Compound  Symmetry  Case  Functional  Result  expt.
cesium yttrium cadmium selenide CsYCdSe3  Cmcm  element: Cs  PBEsol, harmonic  softest optical mode frequency at q = 0 in GGA-PBEsol (negative if unstable) 34 1/cm; highest zone-centre vibrational frequency in PBEsol neglecting LO–TO splitting 214 1/cm; minimum phonon wavenumber over wave vectors that double the unit cell (DFT-PBEsol, negative when imaginary) 18 1/cm; largest imaginary phonon frequency from PBEsol (shown as negative, 0 if none) 0 1/cm; maximum phonon frequency (PBEsol) 222 1/cm; ⟨ω_ph⟩ from PBEsol 112 1/cm  -
thallium tantalum selenide TlTaSe2  P-6m2  -  r2SCAN+rVV10  computed energy band gap 0.00 eV  -
ThBeSi  P63/mmc  -  r²SCAN  electron-phonon resistivity at 300 K 12.0 μΩ cm  -
intermetallic PtHg4  Im-3m  -  isotropic Eliashberg theory in PBEsol  superconducting critical temperature T_c from the isotropic Eliashberg equations 0.0 K  -
BaF4O2U  I-4  -  an independent-particle absorption spectrum (r2SCAN, shifted to HSE06's gap)  photon energy at which the absorption coefficient reaches 1 μm⁻¹ 6.16 eV; high-frequency dielectric constant ε_∞ in the independent-particle approximation 2.32; Abbe's number 56.7; difference in optical absorption threshold between polarizations 0.64 eV; computed optical absorption edge minus bandgap 1.19 eV  -
BaZnO2  P3121  -  r²SCAN  electron density-of-states effective mass 0.40 m0; lightest principal electron mass 0.38 m0; heaviest principal electron mass 0.42 m0; splitting between the lowest and next conduction bands at the conduction band minimum 1.59 eV; hole density-of-states effective mass 4.78 m0; smallest principal effective mass of holes 3.86 m0  -
Nb2ZnC  P63/mmc  -  r²SCAN  total magnetic moment per atom 0.00 Bohr magnetons per atom  -
lanthanum ruthenium germanide La2RuGe  Amm2  -  GGA-PBE  ΔE_f -0.53 eV/atom  -
TeO2  Pnma  -  HSE  computed minimum direct band gap 4.43 eV  TeO2 (alpha-TeO2 (paratellurite), P41212): smallest direct gap = 3.79 eV (powder, diffuse reflectance spectroscopy)
nickel gallium silicide NiGaSi  F-43m  -  r²SCAN  lowest principal value of ρ_e-ph at 300 K from the r2SCAN functional 7.39 μΩ cm; ratio of the largest to the smallest principal resistivity calculated with r2SCAN 1; phonon-limited resistivity at 77 K from the Ziman formula (r2SCAN) 0.91 μΩ cm; phonon-limited temperature coefficient of resistivity α (r2SCAN, 300 K) 0.38 % per K; Drude relaxation time at 300 K (r2SCAN) 11.1 fs; ħω_p (r²SCAN) 7.73 eV  -
AlSnSbO6  P312  gap: HSE06, wavelength: 589, thickness: 500  r2SCAN with independent particles and HSE06's gap  high-frequency dielectric constant ε_∞ in the independent-particle approximation 3.64  -
tantalum molybdenum sulfide Ta2MoS6  P-62m  -  r²SCAN  crystallographic density D_x 5.49 g cm⁻³; energy above the convex hull of competing phases 29 meV atom⁻¹; cohesive energy 5.46 eV/atom; DOS(E_F) 0.56 per eV per atom  -